[r2SCAN] lanthanum magnesium silver arsenide LaMgAgAs2 in P3m1, No. 156: volume = 23.9 Å³/atom
[r2SCAN+rVV10] Ba2Bi2O7 in R-3m: volume = 16.4 Å³/atom
[r2SCAN] BiO6Sb3 in Pnma, No. 62: volume = 17.9 Å³/atom
[r2SCAN] Ge2HfO12Sr4Ti in P3221, No. 154: volume = 11.9 Å³/atom
[r2SCAN+rVV10] tantalum selenide TaSe3 in P21/m, No. 11: volume = 21.7 Å³/atom
[r2SCAN+rVV10] Bi2K2Pt4Sn3Te2Zr5 in I-4m2, No. 119: volume = 25.7 Å³/atom
[r2SCAN] D024 TiPd3 in P63/mmc: volume = 14.8 Å³/atom [measured: TiPd3 (Pm-3m): volume = 13.94 Å³/atom (diffraction)]
[r2SCAN] MgAl2SnSb4 in I-4: volume = 31.9 Å³/atom
[r2SCAN] La23O48Ru in Pm, No. 6: volume = 15.5 Å³/atom
[r2SCAN+rVV10] radium nickel carbide RaNiC2 in P4122, No. 91: volume = 22.6 Å³/atom
[r2SCANh] Y11CuGa20O48 in C2: volume = 11.5 Å³/atom
[r2SCAN] Ti10O19 in P-1: volume = 11.3 Å³/atom
[r2SCAN+rVV10] erbium niobium selenide ErNb4Se8 in P63/mmc, No. 194: volume = 22.6 Å³/atom
[r2SCAN] Cu4Te5S in Pmmn: volume = 23.4 Å³/atom
[r2SCAN+U] thortveitite-type Mn2O7P2: volume = 11.5 Å³/atom [measured: volume = 11.45 Å³/atom (diffraction)]
[r2SCAN+rVV10] lithium thallium oxide LiTlO2 in I41/amd, No. 141: volume = 11.8 Å³/atom
[r2SCAN] Al2Ge2O7 in C2/c, No. 15: volume = 11.5 Å³/atom [measured: volume = 11.39 Å³/atom (diffraction)]
[r2SCAN+rVV10] AlInSiTe4 in I222, No. 23: volume = 33.0 Å³/atom
[r2SCAN] intermetallic Fe4Co5 in I4/mmm, No. 139: volume = 11.4 Å³/atom
[r2SCAN] potassium tantalum nitride KTaN2 in Pna21, No. 33: volume = 18.5 Å³/atom
[r2SCAN+rVV10] K16Cd8Te15 in P1: volume = 37.6 Å³/atom
[r2SCAN] sodium cobalt silicide NaCo2Si4 in R-3m, No. 166: volume = 16.1 Å³/atom
[r2SCAN] strontium tin telluride SrSnTe2 in P-3m1, No. 164: volume = 35.2 Å³/atom
[r2SCAN] palladium gold rhenium nitride PdAuRe2N4 in Pmmm, No. 47: volume = 14.3 Å³/atom